Calculated properties

[PBE] LiBSe2 (I-42d): calculated energy gap = 2.1 eV
[r2SCAN] inverse spinel cadmium indium oxide (Imma, No. 74): mean atomic volume = 14 Å3/atom [lab value: CdIn2O4 (Fd-3m): volume = 13.75 Å³/atom (diffraction)]
[HSEsol] Mg3TeSe2 (P3m1, No. 156): calculated minimum vertical gap between the valence and conduction bands = 2.44 eV, calculated density = 3.53 g/cm3, energy relative to competing phases = 43 meV/atom
[r²SCAN+U+rVV10] MoBrCl2 (R-3c, No. 167): calculated density = 3.83 g/cm3, energy relative to competing phases = 57 meV/atom